Simulation summary

[SCAN] geikielite (TiMgO3), Cu incorporated on the Mg sublattice (Cu_Mg), 1-in-8 replacement: calculated widest DOS gap near the Fermi level E_F = 2.070 eV, calculated HOMO-LUMO energy gap ΔE_HL = 0.000 eV; vs measured: undoped TiMgO3 (geikielite, R-3): band gap 3.7 eV
[AM05] HfGeO4 [#65]: calculated widest DOS gap near the Fermi level E_F = 1.416 eV, calculated HOMO-LUMO energy gap ΔE_HL = 1.416 eV
[PBEsol] ZrTi3O8 [Cm]: calculated widest DOS gap near the Fermi level E_F = 2.257 eV, calculated HOMO-LUMO energy gap ΔE_HL = 2.257 eV
[revPBE] Sc2GaAlO6 (scandium gallium aluminum oxide) [#146]: calculated widest DOS gap near the Fermi level E_F = 4.335 eV, calculated HOMO-LUMO energy gap ΔE_HL = 4.335 eV
[HSE06] A-type Y2O3 [P-3m1], Al substituting for Y, 1 in 18: calculated widest DOS gap near the Fermi level E_F = 5.807 eV, calculated HOMO-LUMO energy gap ΔE_HL = 5.807 eV; vs measured: undoped Y2O3 (cubic, Ia-3): band gap 5.6 eV
[GFN1-xTB (tight binding)] 4H-SiC, at a (0001) biaxial strain of -0.75%: calculated widest DOS gap near the Fermi level E_F = 2.217 eV, calculated HOMO-LUMO energy gap ΔE_HL = 2.217 eV; vs measured: unstrained SiC (4H polytype, P63mc): band gap 3.26 eV
[HSE06+D3(BJ)-ATM] beta-Y2Si2O7 [#12], neutral native Y interstitial (Y_i), 33-atom supercell: calculated widest DOS gap near the Fermi level E_F = 4.801 eV, calculated HOMO-LUMO energy gap ΔE_HL = 0.590 eV, total spin magnetic moment of the cell = 1 μB, largest on-site spin moment = 0.070 μB
[HSE06@PBE] In2Bi2As3Br3, two-dimensional crystal: calculated widest DOS gap near the Fermi level E_F = 0.936 eV, calculated HOMO-LUMO energy gap ΔE_HL = 0.936 eV
[PBEsol] calcite-type FeBO3, Mg incorporated on the Fe sublattice (Mg_Fe), 1-in-8 replacement: calculated widest DOS gap near the Fermi level E_F = 0.244 eV, calculated HOMO-LUMO energy gap ΔE_HL = 0.000 eV
[rSCAN] Sn2GeSi5 [Amm2], neutral Si-on-Ge antisite, 32-atom cell: calculated widest DOS gap near the Fermi level E_F = 0.329 eV, calculated HOMO-LUMO energy gap ΔE_HL = 0.329 eV
[PBE] Zn2Mg2S3Te [#38], Al incorporated on the Zn sublattice (Al_Zn), 1-in-8 replacement: calculated widest DOS gap near the Fermi level E_F = 0.996 eV, calculated HOMO-LUMO energy gap ΔE_HL = 0.000 eV
[WC] Li2CuO2 (lithium copper oxide) [#71], F incorporated on the O sublattice (F_O), 25% F-doped: calculated widest DOS gap near the Fermi level E_F = 0.787 eV, calculated HOMO-LUMO energy gap ΔE_HL = 0.092 eV
[PBE] Mg3B2O6 [#58], neutral Mg vacancy (V_Mg) (site 1 of 2), 44-atom supercell: calculated widest DOS gap near the Fermi level E_F = 5.179 eV, calculated HOMO-LUMO energy gap ΔE_HL = 0.000 eV
[LDA] 8H-ZnS [#186], Se incorporated on the S sublattice (Se_S) (site 1 of 4), 1-in-24 replacement: calculated widest DOS gap near the Fermi level E_F = 1.662 eV, calculated HOMO-LUMO energy gap ΔE_HL = 1.662 eV; vs measured: undoped ZnS (8H, P63mc): band gap 3.83 eV
[r2SCAN] CdInAlO4 (cadmium indium aluminum oxide) [#160], Sn incorporated on the In sublattice (Sn_In), +1.5% biaxial strain in the (0001) plane (indexed on the ordered cell), 1 in 4: calculated widest DOS gap near the Fermi level E_F = 1.248 eV, calculated HOMO-LUMO energy gap ΔE_HL = 0.000 eV
[PBE] ScInAlN3 (scandium indium aluminum nitride) [#156], neutral Al vacancy (V_Al), 24-atom supercell (remark: doubtful: the moment doesn't fit the electron count, so bands are partly filled on this k-mesh): calculated widest DOS gap near the Fermi level E_F = 1.487 eV, calculated HOMO-LUMO energy gap ΔE_HL = 0.000 eV
[PBE] alpha-AlRbF4 [#127], Cd incorporated on the Al sublattice (Cd_Al), 1-in-4 replacement: calculated widest DOS gap near the Fermi level E_F = 5.690 eV, calculated HOMO-LUMO energy gap ΔE_HL = 0.152 eV
[HSE06@PBE] ordered Hf0.25Zr0.75S2 [#1], neutral F at an interstitial site (F_i), 24-atom supercell (remark: doubtful): calculated widest DOS gap near the Fermi level E_F = 0.791 eV
[HSE06] ScAl2N3 (scandium aluminum nitride) [#71], neutral Sc antisite on the Al site (Sc_Al), 30-atom supercell: calculated widest DOS gap near the Fermi level E_F = 2.320 eV, calculated HOMO-LUMO energy gap ΔE_HL = 2.320 eV
[GFN1-xTB (tight binding)] SnSi5C6 [#156], neutral C vacancy (V_C) (site 5 of 6), 48-atom supercell: calculated widest DOS gap near the Fermi level E_F = 0.233 eV, calculated HOMO-LUMO energy gap ΔE_HL = 0.000 eV
[B3LYP] Ga2InP3 [P3m1]: calculated widest DOS gap near the Fermi level E_F = 2.172 eV, calculated HOMO-LUMO energy gap ΔE_HL = 2.172 eV
[HSE06@PBE] SiGeO4 [Cmmm], neutral O vacancy (next to 1 Ge and 2 Si), 24-atom cell: calculated widest DOS gap near the Fermi level E_F = 4.333 eV, calculated HOMO-LUMO energy gap ΔE_HL = 4.333 eV
[HSE06] ZB InAs: calculated widest DOS gap near the Fermi level E_F = 0.554 eV, calculated HOMO-LUMO energy gap ΔE_HL = 0.554 eV; vs measured: band gap 0.35 eV (bulk)
[PBE] InGa2Al3N6 (indium gallium aluminum nitride) [#8], Ge incorporated on the Al sublattice (Ge_Al) (site 3 of 3), 11.1% Ge-doped: calculated widest DOS gap near the Fermi level E_F = 1.780 eV, calculated HOMO-LUMO energy gap ΔE_HL = 0.000 eV